## WCo intermetallic [P6$_{3}$/mmc]
r2SCAN meta-GGA results
length of lattice vector a: 4.799 Å
length of lattice vector c: 7.735 Å

## ordered Ba$_{0.5}$Sr$_{1.5}$Zn [C2/m], neutral strontium monovacancy (site 3 of 3), 36-atom host supercell, chemical potentials taken from the elemental phases
r2SCAN meta-GGA results
formation enthalpy: 1.2 eV

## La4PdAg3 [P4/mmm], (110) surface, 13.2 Å film
DFT (PBEsol) results
work function φ: 2.9 eV

## Ti$_{3}$Nb$_{2}$Al$_{2}$ intermetallic [R$\bar{3}$m], (0001) slab, film 6.7 angstroms in thickness
GAM results
electronic DOS in a window of about ±0.2 eV centered on the Fermi energy: 1.567 states/eV per atom

## Au$_{7}$AgIn$_{2}$Sn$_{2}$ intermetallic [C2/m], gallium dopant on a tin site, 1 out of 4
MS-PBEl results
remark: doubtful
electronic DOS in a window of about ±0.4 eV centered on the Fermi energy: 0.349 states/eV per atom

## Ga5N2As2Sb [Cm]
DFT (PBEsol) results
E$_{form}$: -0.1 eV/atom

## Y$_{6}$Rh$_{5}$Ga intermetallic [Immm]
HSE06 hybrid DFT results
calculated band-gap energy: 0.0 eV

## Au$_{15}$AgIn$_{4}$ intermetallic [P4/mmm], neutral gold on the indium site (site 1 of 2), 40-atom host supercell, chemical potentials taken from the elemental phases
PET-OMat-S (machine-learned potential) results
formation enthalpy: 0.4 eV

## I$_{2}$S$_{2}$Zr [C2/m], sheet, 4L
r2SCAN+D3(BJ)-ATM results
valence band maximum below the vacuum level: 6.3 eV

## zirconium titanium vanadium nitride ZrTiVN$_{3}$ [P3m1], tantalum dopant on a zirconium site, 1 out of 4
r2SCAN meta-GGA results
remark: doubtful: the cells may differ in a second way, such as a distortion that only some of them made, so their differences needn't come from the stated change
energy of substitution: 1.4 eV

## FeLuNO [P4/mmm], (110) slab, film 9.2 angstroms in thickness
r2SCAN meta-GGA results
work function φ: 2.7 eV

## chromium iron antimonide CrFeSb$_{4}$ [P2/m], (110) slab, film 11.1 angstroms in thickness
r2SCAN+rVV10 results
remark: doubtful: it includes the strain energy of another functional's geometry
surface formation energy: 0.8 J/m^2

## ScVFe2 [P4/mmm], (110) surface, 10.3 Å film
r2SCAN+rVV10 results
remark: doubtful: a missing or small moment may come from starting with too little spin, or none
electronic DOS in a window of about ±0.2 eV centered on the Fermi energy: 0.714 states/eV per atom

## Cu$_{3}$Sn intermetallic [Pm$\bar{3}$m], (111) slab, film 11.0 angstroms in thickness
r2SCAN+SOC results
remark: doubtful
electronic DOS in a window of about ±0.2 eV centered on the Fermi energy: 0.324 states/eV per atom

## laurionite-type HIOSr, (110) slab, film 9.2 angstroms in thickness
DFT (PBEsol) results
calculated band-gap energy: 3.5 eV

## ordered Sr$_{0.375}$Ca$_{0.625}$ [Cmmm]
TM results
electronic DOS in a window of about ±0.4 eV centered on the Fermi energy: 1.222 states/eV per atom

## CaCoF4 [I41/a]
HSE06 hybrid DFT results
calculated band-gap energy: 5.7 eV

## Sr3Fe3Si2SbO14 [P321]
DFT (PBEsol) results
remark: not the ground state
maximum atom-resolved spin moment: 3.726 Bohr magnetons
experimental value: ordered moment 4.31 μB (for Fe, 1.8 K, neutron powder diffraction)

## Ru$_{2}$CoNi$_{2}$Al$_{5}$ intermetallic [P4/mmm]
SevenNet-l3i5 (machine-learned potential) results
average volume per atom: 13 Å3/atom

## OPoSr$_{2}$ [P4/nmm], (100) slab, film 9.6 angstroms in thickness
HSE06 hybrid DFT results
valence band maximum below the vacuum level: 4.0 eV

## ZrNbNO3 [P21], (100) surface, 10.0 Å film
HISS results
calculated band-gap energy: 4.5 eV

## CdZn2S2Se [R3m], (11-20) surface, 7.9 Å film
HSE06 hybrid DFT results
E$_{vac}$ − E$_{CBM}$: 3.6 eV

## zirconium molybdenum nitride ZrMoN [P4/nmm], (100) slab, film 6.4 angstroms in thickness
r2SCAN meta-GGA results
average nearest-neighbour interatomic distance: 2.135 Å
distance between the top and bottom atomic planes of the slab: 4.815 Å
minimum interatomic distance: 2.054 Å

## C$_{4}$GeSi$_{14}$Sn [Pm]
r2SCAN meta-GGA results
volumetric mass density: 3.123 g/cc
average nearest-neighbour interatomic distance: 2.144 Å
length of lattice vector a: 6.251 Å
unit-cell parameter b: 3.607 Å
length of lattice vector c: 15.06 Å
angle β between the conventional lattice vectors a and c: 97.97 degrees

## monoclinic Co$_{2}$NiSe$_{4}$, (001) slab, film 10.5 angstroms in thickness
DFT (PBEsol) results
work function φ: 5.1 eV

## calcium magnesium antimonide CaMgSb [I4/mmm], (100) slab, film 8.8 angstroms in thickness
HISS results
E$_{vac}$ − E$_{CBM}$: 3.6 eV

## GaAl3P2As2 [P3m1], (11-20) surface, 7.9 Å film
r2SCAN+rVV10 results
surface formation energy: 0.9 J/m^2

## ordered WS$_{1.5}$Te$_{0.5}$, sheet
HSE06 hybrid DFT results
remark: doubtful
valence band maximum below the vacuum level: 6.2 eV

## strontium ruthenium carbide Sr$_{3}$RuC$_{4}$ [C2/m], (010) slab, film 9.4 angstroms in thickness
r2SCAN+SOC results
electronic DOS in a window of about ±0.2 eV centered on the Fermi energy: 0.620 states/eV per atom

## lead tin telluride Pb$_{3}$SnTe$_{4}$ [R$\bar{3}$m], selenium dopant on a tellurium site (next to 3 Pb and 3 Sn), 1 out of 16
DFT-LDA results
remark: doubtful: the cells may differ in a second way, such as a distortion that only some of them made, so their differences needn't come from the stated change
calculated largest energy gap near the Fermi level: 0.536 eV
calculated E$_{LUMO}$ − E$_{HOMO}$: 0.536 eV

## titanium selenide Ti$_{3}$Se [P1], sulfur dopant on a selenium site, 1 out of 8
optPBE-vdW results
remark: doubtful: it includes the strain energy of another functional's geometry
energy of substitution: -0.9 eV

## potassium strontium bromide KSrBr$_{3}$ [Cmcm], (110) slab, film 12.6 angstroms in thickness
HISS+SOC results
valence band maximum below the vacuum level: 7.6 eV